beta-MnTe2O5: theory against experiment

Volume. Calculations give 15.53 Å³/atom with r²SCAN+U. Measurements give 15.40 Å³/atom (diffraction).